- Fe3NiN (Pm-3m): MACE-MPA-0 (machine-learned potential) average volume per atom 11 Å³/atom
- VSnSe3S, free-standing 2D crystal, both in-plane lattice constants changed by +1.6%: PBEsol (remark: doubtful) average DOS within approximately ±0.2 eV of the Fermi level 0.440 states/eV per atom, DOS spin polarization near EF 36.71 %
- Co6ZrSiGe5 (P6mm), (0001) plane strained biaxially by +1.5%: MACE-MPA-0 (machine-learned potential) average volume per atom 13 Å³/atom
- CrI3, sheet: PBEsol electron affinity 4.4 eV
- ordered Mg0.25Zn0.75O (Pm-3m): LDA average volume per atom 9 Å³/atom
- rock-salt manganese(II) oxide: PBE+U (remark: not the ground state; doubtful: the gap is so narrow that the bands may be crossed or inverted) calculated VBM–CBM gap 0.1 eV; vs measured: band gap = 3.6 eV
- Ge3SeTe2 (C2/m), pressurized to 4 GPa: r2SCAN maximum first-shell bond length around selenium 2.802 Å, dilatation ΔV/V -6.198 %
- hexagonal FeTe (P63/mmc): PBE net magnetization 0.9 μB per atom